Simulation summary

monoclinic GST-225 [Cm], +3.6% biaxial strain in the (100) plane
functional: DFT (r2SCAN)
a-axis lattice constant: 13.99 Å
lattice parameter b: 6.302 Å
unit cell dimension c: 9.936 Å
ρ_calc: 5.705 g/cm3
mean NN distance: 2.811 Å
minimum first-shell coordination distance d_min of Te: 2.710 Å
experiment: unstrained Ge2Sb2Te5 (trigonal, P-3m1): density 6.35 g/cm³ (single crystal, X-ray density)

rhombohedral LaBiAl₂O₆ [R32], +1% biaxial strain in the (0001) plane
functional: DFT (r2SCAN)
a-axis lattice constant: 5.419 Å
unit cell dimension c: 12.98 Å
ρ_calc: 7.510 g/cm3
mean NN distance: 2.024 Å
minimum first-shell coordination distance d_min of Bi: 2.415 Å
largest Bi–ligand distance in the first coordination shell: 2.415 Å

bismuth sulfide bromide, two-dimensional (2D) nanosheet
functional: DFT (PBEsol)
a-axis lattice constant: 4.081 Å
lattice parameter b: 5.514 Å
mean NN distance: 2.823 Å
geometric thickness (center to center of the outermost atoms): 6.472 Å
minimum first-shell coordination distance d_min of Bi: 2.787 Å
largest Bi–ligand distance in the first coordination shell: 2.893 Å

β-lithium aluminide
functional: DFT (r2SCAN)
a-axis lattice constant: 6.329 Å
ρ_calc: 1.778 g/cm3
mean NN distance: 2.740 Å
minimum first-shell coordination distance d_min of Al: 2.740 Å
largest Al–ligand distance in the first coordination shell: 2.740 Å
experiment: a = 6.37 Å (δ, cubic), density 1.725 g/cm³ (δ, cubic)

Y2Sc3N5 [R-3m], +0.5% biaxial strain in the (0001) plane
functional: DFT (LDA)
a-axis lattice constant: 3.266 Å
unit cell dimension c: 39.69 Å
ρ_calc: 5.201 g/cm3
mean NN distance: 2.285 Å
minimum first-shell coordination distance d_min of Y: 2.361 Å
largest Y–ligand distance in the first coordination shell: 2.361 Å

orthorhombic TaNbW₂S₈ [Pmm2]
functional: PBE+D3(BJ)
a-axis lattice constant: 3.224 Å
lattice parameter b: 12.01 Å
unit cell dimension c: 5.590 Å
ρ_calc: 6.888 g/cm3
mean NN distance: 2.433 Å

ZrSn2PtSe8 [C2/m]
functional: DFT (r2SCAN)
a-axis lattice constant: 13.13 Å
lattice parameter b: 7.734 Å
unit cell dimension c: 7.471 Å
ρ_calc: 6.098 g/cm3
mean NN distance: 2.602 Å
β (conventional cell): 124.0 degrees

vacancy-ordered double perovskite cesium tin(IV) chloride
functional: DFT (PBE)
a-axis lattice constant: 10.73 Å
ρ_calc: 3.206 g/cm3
mean NN distance: 2.772 Å
minimum first-shell coordination distance d_min of Cs: 3.801 Å
largest Cs–ligand distance in the first coordination shell: 3.801 Å
experiment: a = 10.37 Å (K2PtCl6 type (J1_1))

hexagonal InGaO₃ [P6₃/mmc], +0.8% biaxial strain in the (0001) plane
functional: DFT (PBE)
a-axis lattice constant: 3.396 Å
unit cell dimension c: 12.13 Å
ρ_calc: 6.376 g/cm3
mean NN distance: 2.022 Å
minimum first-shell coordination distance d_min of O: 1.961 Å
largest O–ligand distance in the first coordination shell: 2.224 Å
experiment: unstrained InGaO3 (P63/mmc): a = 3.31, c = 12.039 Å (database record of J. Inorg. Nucl. Chem. 30)

rhombohedral Ga₅P₂As₂Sb [R3m], -2.4% biaxial strain in the (10-10) plane
functional: DFT (PBE)
a-axis lattice constant: 4.085 Å
unit cell dimension c: 48.66 Å
ρ_calc: 4.932 g/cm3
mean NN distance: 2.413 Å
minimum first-shell coordination distance d_min of Sb: 2.559 Å
largest Sb–ligand distance in the first coordination shell: 2.634 Å

tetragonal Sn₂Si₃Ge₅ [I4̄m2]
functional: DFT (PBEsol)
a-axis lattice constant: 4.074 Å
unit cell dimension c: 28.82 Å
ρ_calc: 4.753 g/cm3
mean NN distance: 2.478 Å
minimum first-shell coordination distance d_min of Sn: 2.588 Å
largest Sn–ligand distance in the first coordination shell: 2.600 Å

hexagonal LaNiSnH₂ [P6₃/mmc]
functional: DFT (PBE)
a-axis lattice constant: 4.444 Å
unit cell dimension c: 8.731 Å
ρ_calc: 7.080 g/cm3
mean NN distance: 1.999 Å
minimum first-shell coordination distance d_min of H: 1.599 Å
largest H–ligand distance in the first coordination shell: 1.599 Å